Formula & Symmetry & Case & Method & Remark & Result & experiment \\
\hline
AuCuGa2TeSe3 & Cm & - & PET-MAD-S 1.6+D3(BJ) (machine-learned potential) & - & bulk modulus K 60 GPa & - \\
LaPdAu2 & R3m & - & DFT (LDA) & - & computed band gap 0.0 eV & - \\
YCrF6 & R-3 & -4.5% biaxial strain in the (0001) plane, other dimensions held & PBE0 & without LO-TO splitting & maximum zone-center phonon frequency (no LO-TO splitting) 637 cm⁻¹ & - \\
Ge6S2Se3Te & C2/m & - & PET-OMat-S (machine-learned potential) & without LO-TO splitting & maximum zone-center phonon frequency (no LO-TO splitting) 231 cm⁻¹ & - \\
K2MnCl4Br2 & I4/mmm & ε_biax = +1.2% in the (001) plane & hybrid DFT (HSE06) & - & ε_⊥ (normal to the (001) plane) -1.190 % & - \\
BaSrCa2Bi2O & I4mm & - & hybrid DFT (HSE06) & - & computed lowest direct band-gap energy E_dir 1.167 eV & - \\
ScIn2AlN4 & Cmmm & - & DFT-PBEsol & doubtful & average electronic part of the relative permittivity 8.683; long-wavelength refractive index n_∞ averaged over polarisation directions 2.947 & - \\
BaSrCaFeS6 & F-43m & - & mBEEF & - & V/N 24 Å3/atom & - \\
Ta3Mo5 & Fmmm & - & hybrid DFT (HSE06) & - & lowest zone-center optical phonon frequency (negative if imaginary) 135.0 cm⁻¹ & - \\
Al3InNP2As & Pm & - & DFT-PBEsol & - & V/N 19 Å3/atom & - \\
Ga4SiGe3P4 & Cm & - & PET-MAD-S 1.6 (machine-learned potential) & - & lowest zone-center optical phonon frequency (negative if imaginary) 65.92 cm⁻¹ & - \\
Ag2HgGeS4 & I-42m & - & vdW-DF & doubtful: the gap is so narrow that the bands may be crossed or inverted & computed band gap 0.1 eV & - \\
AlB2P3 & P3m1 & pressurized to 8 GPa & GW (G0W0 from r2SCAN) & - & computed band gap 0.7 eV & - \\
NaYSe2 & R-3m & same cell size and shape as NaInSe2 & DFT-PBEsol & - & average nearest-neighbour interatomic distance 2.848 Å; average distance from the Y site to its 6 nearest neighbors 2.815 Å & - \\
CaNiAuSi2 & I-4m2 & - & MS-B86bl & - & V/N 17 Å3/atom & - \\
Ir2RhAl3 & Cmmm & ε_biax = +2% in the (001) plane & DFT (r2SCAN) & - & length of lattice vector a 4.310 Å; lattice parameter b 12.93 Å; c lattice constant 2.942 Å; D_calc 11.51 g/cm^3; average nearest-neighbour interatomic distance 2.605 Å; minimum first-shell coordination distance d_min of Ir 2.608 Å & - \\
BeHgZnS3 & Imm2 & +1.5% biaxial strain in the (100) plane, other dimensions held & DFT (r2SCAN) & - & average nearest-neighbour interatomic distance 2.302 Å; minimum first-shell coordination distance d_min of Hg 2.564 Å; largest Hg–ligand distance in the first coordination shell 2.565 Å & - \\
W2Nb & Cmmm & on the lattice of W2Mo & MS2 & - & computed band gap 0.0 eV & - \\
Y6InBiCO & F-43m & - & SCAN & - & formation energy from the elements -1.2 eV per atom & - \\
RuSeF & P3m1 & same cell size and shape as RuSF & r2SCAN+rVV10 & without LO-TO splitting & maximum zone-center phonon frequency (no LO-TO splitting) 332 cm⁻¹ & - \\
NbMoN & P4/nmm & - & DFT (LDA) & - & electronic density of states near the Fermi level (within about 0.2 eV) 0.304 states/eV per atom & - \\
CaLaS2 & P4/mmm & - & PET-MAD-S 1.6 (machine-learned potential) & - & isotropic shear modulus μ (Hill approximation) 40.20 GPa; isotropic Young's modulus in the Voigt–Reuss–Hill (VRH) scheme 102.4 GPa; elastic constant C11 126.4 GPa; elastic constant C12 73.05 GPa; elastic constant C13 30.39 GPa; elastic constant C33 157.0 GPa & - \\
BeMgSnSiP4 & I-4 & - & DFT (r2SCAN) & - & low-frequency dielectric constant 11 & - \\
Hf2HgI2Br2 & C2/m & - & PET-OMAD-S (machine-learned potential) & - & isotropic shear modulus μ (Hill approximation) 10.18 GPa; isotropic Young's modulus in the Voigt–Reuss–Hill (VRH) scheme 24.96 GPa; Hill-averaged Poisson ratio 0.226; polycrystalline longitudinal elastic wave velocity v_l 1.967 km s⁻¹; polycrystalline transverse sound velocity 1.171 km s⁻¹; Debye characteristic temperature from elastic data 122.8 K & - \\
CuInSTe & I212121 & - & MACE-MPA-0+D3(BJ) (machine-learned potential) & without LO-TO splitting & maximum zone-center phonon frequency (no LO-TO splitting) 275 cm⁻¹ & - \\
CdZnIn4O8 & R3m & ε_biax = -0.8% in the (0001) plane & r2SCAN+rVV10 & - & V/N 13 Å3/atom & - \\
CClF3 & Cmc21 & - & r2SCAN+D3(BJ) & - & lowest zone-center optical phonon frequency (negative if imaginary) 27.34 cm⁻¹ & - \\
Ta4Mo3 & P6/mmm & - & MS1 & - & V/N 17 Å3/atom & - \\
CsK2TlCl4 & P2/m & - & DFT-PBEsol & - & formation energy from the elements -1.7 eV per atom & - \\
Hf3Zn2Sn & P4/mmm & - & DFT-PBEsol & - & formation energy from the elements -0.2 eV per atom & - \\
α-VIr & - & -2.4% uniaxial deformation along [010] & WC & - & electronic density of states near the Fermi level (within about 0.2 eV) 0.644 states/eV per atom; Fermi-surface average of v_F 2.878 10⁵ m/s & - \\
Ta3N5 & Cmcm & - & DFT (r2SCAN) & - & length of lattice vector a 3.872 Å; lattice parameter b 10.26 Å; c lattice constant 10.30 Å; D_calc 9.950 g/cm^3; average nearest-neighbour interatomic distance 1.994 Å; minimum first-shell coordination distance d_min of N 1.947 Å & a = 3.893, b = 10.264, c = 10.264 Å (diffraction, on the paper's own axes), density 9.85 g/cm³ \\